DFT results

Experiment gives unstrained ZnO (P63mc) a volume of 11.90 Å³/atom (298 K, diffraction). We ran rigid-ion Morse (force field) on rock-salt ZnO (-0.75% uniaxial strain along [001]) and found that its cell volume per atom is 9.0 Å³/atom.
We ran r²SCAN+rVV10 on PtZrHfTe6 [#8] and found that its cell volume per atom is 29.7 Å³/atom.
When In4AgCuAu2Te8 [#38] (+1% biaxial strain in the (001) plane) is calculated with PET-OMat-S+D3(BJ) (machine-learned potential), the cell volume per atom is 32.4 Å³/atom.
We ran PET-OMAD-S (machine-learned potential) on In7P5As2 [#119] and found that its cell volume per atom is 26.2 Å³/atom.